At the r²SCAN+rVV10 level, tetragonal SrLaAsSe in No. 123 shows a theoretical bandgap energy of 0.4 eV. At the GGA-PBE level, BaLa5Sb3 in I4/mmm shows a theoretical bandgap energy of 0.0 eV. At the HSE level, tetragonal Lu<sub>2</sub>ScGa<sub>5</sub>O<sub>12</sub> in No. 142 shows a theoretical bandgap energy of 5.3 eV. According to HSE, cubic ordered ZnTe<sub>0.75</sub>Se<sub>0.25</sub> in No. 215 has a theoretical bandgap energy of 2.1 eV. At the GGA-PBE level, hexagonal Y<sub>5</sub>CuPb<sub>3</sub> in No. 193 shows a theoretical bandgap energy of 0.0 eV. According to HSE, monoclinic SrP<sub>2</sub>N<sub>4</sub> in No. 4 has a theoretical bandgap energy of 5.5 eV. Measurements on BaO (Fm-3m) find a band gap of 4.0 eV (rocksalt). At the HSE level, rock-salt barium monoxide shows a theoretical bandgap energy of 3.3 eV. Experiment gives LiAlSe2 (Pna21) a band gap of 3.6 eV (powder, optical band gap). At the GW (G0W0@r²SCAN) level, orthorhombic lithium aluminum selenide in No. 33 (start: r²SCAN) shows a theoretical bandgap energy of 5.0 eV. Experiment gives NaGe3P3 (Pmc21) an optical gap of 2.06 eV (at an unstated temperature, by diffuse reflectance). According to HSE, orthorhombic NaGe<sub>3</sub>P<sub>3</sub> in No. 26 has a theoretical bandgap energy of 1.8 eV. At the HSE level, monoclinic Ba<sub>2</sub>InN in No. 11 shows a theoretical bandgap energy of 0.0 eV. According to HSE, rhombohedral CuAuSc<sub>2</sub>O<sub>4</sub> in No. 166 has a theoretical bandgap energy of 3.1 eV. At the r²SCAN level, monoclinic Ca<sub>3</sub>Zr<sub>2</sub>Ta<sub>2</sub>N<sub>8</sub> in No. 5 shows a theoretical bandgap energy of 1.5 eV. Experimentally, CdTe (F-43m) has a band gap of 1.5 eV (bulk). At the HSE level, zinc-blende cadmium telluride shows a theoretical bandgap energy of 1.6 eV. At the HSE level, orthorhombic RbKCuP in No. 57 shows a theoretical bandgap energy of 1.9 eV. Experimentally, Cu3PSe4 (Pmn21) has an optical gap of 1.4 eV (at room temperature, by diffuse reflectance, on a powder). According to r²SCAN, Cu3PSe4 in Pmn21 has a theoretical bandgap energy of 0.3 eV. Experimentally, CrCl3 (R-3) has an optical gap of 1.76 eV (single crystal, low-temperature absorbance). According to r²SCAN+rVV10, rhombohedral chromium trichloride has a theoretical bandgap energy of 2.4 eV. According to HSE, monoclinic Rb<sub>2</sub>SnO<sub>2</sub> in No. 14 has a theoretical bandgap energy of 2.6 eV. According to HSE, monoclinic BiHgO<sub>2</sub>Cl in No. 11 has a theoretical bandgap energy of 3.1 eV. According to r²SCAN, hexagonal IrPt<sub>2</sub>B<sub>2</sub> in No. 194 has a theoretical bandgap energy of 0.0 eV. At the r²SCAN level, PaSiSe in I4/mmm shows a theoretical bandgap energy of 0.0 eV. According to HSE, rhombohedral iridium trifluoride in No. 167 has a theoretical bandgap energy of 3.3 eV. At the HSE level, trigonal Li<sub>3</sub>LaBi<sub>2</sub> in No. 164 shows a theoretical bandgap energy of 0.3 eV. In the lab, AuSe (β, C2/m) shows a band gap of 0.7 eV (bulk). At the r²SCAN+D4 level, α-gold monoselenide shows a theoretical bandgap energy of 0.0 eV. At the r²SCAN+rVV10 level, YAlO3 in R-3c shows a theoretical bandgap energy of 5.7 eV. According to r²SCAN, cubic LuYPd<sub>2</sub> in No. 225 has a theoretical bandgap energy of 0.0 eV. At the r²SCAN+rVV10 level, trigonal NaGeSbTe<sub>3</sub> in No. 156 shows a theoretical bandgap energy of 0.9 eV. At the r²SCAN+rVV10 level, rhombohedral AgIn<sub>2</sub>I<sub>3</sub> in No. 148 shows a theoretical bandgap energy of 2.1 eV. According to r²SCAN, trigonal Co<sub>2</sub>CuGe in No. 164 has a theoretical bandgap energy of 0.0 eV. At the HSE level, tetragonal K<sub>2</sub>ZnGeO<sub>4</sub> in No. 82 shows a theoretical bandgap energy of 4.7 eV. According to DD-r²SCANH with spin-orbit coupling, HgAlP3O9 in P-6c2 has a theoretical bandgap energy of 5.8 eV. According to HSE, Cu2SiSe3 in Cc has a theoretical bandgap energy of 1.1 eV. According to DD-r²SCANH with spin-orbit coupling, cubic ordered Sr<sub>0.25</sub>Ca<sub>0.75</sub>O in No. 221 has a theoretical bandgap energy of 6.4 eV.